DFT results

When rutile GeO2 in P42/mnm is calculated with PET-OMAD-S (machine-learned potential) (remark: without LO-TO splitting), the highest Γ-point phonon frequency is 810 1/cm. As measured, it has a highest zone-centre phonon of 873 cm⁻¹ (rutile-type, 300 K, micro-Raman spectroscopy). We ran GFN1-xTB (tight binding) on wurtzite BP in P63mc (P = 3 GPa) and found that its V/N is 12 Å³/atom. As measured, BP (F-43m) at ambient pressure has a volume of 11.77 Å³/atom (diffraction). We ran DFT (PBE) on tetragonal Co2RuTa in P4/mmm (remark: without LO-TO splitting) and found that its highest Γ-point phonon frequency is 230 1/cm. We ran r2SCAN meta-GGA on fcc Al (P = 12 GPa) and found that its λ is 0.259 and its electronic mean free path at T = 300 K is 44.32 nm. In experiments on Al (Fm-3m) at ambient pressure, the electron–phonon coupling constant is 0.38 (by McMillan's formula, inverted McMillan formula from Tc and the Debye temperature). We ran HSE06@PBE on CuPt-ordered InAlP2 in R3m and found that its calculated Eg^dir is 2.406 eV. In experiments on In0.5Al0.5P (zincblende random alloy, F-43m), the smallest direct gap is 2.6 eV (film, low-temperature optical absorption). We ran DFT (PBEsol) on tetragonal Hf2Li in I4/mmm and found that its Debye temperature derived from elastic moduli is 213.5 K. When CaGe2 in I4/mmm is calculated with r2SCAN meta-GGA, the electronic DOS in a window of about ±0.2 eV centered on the Fermi energy is 0.447 states/eV per atom and the average Fermi velocity is 5.898 10⁵ m/s. When rocksalt CNb in Fm-3m (+2.4% uniaxial deformation along [110], cell otherwise fixed) is calculated with DFT (PBEsol), the ρ(300 K) is 21 μΩ-cm. Experiment gives unstrained CNb (Fm-3m) a resistivity of 19 μΩ cm.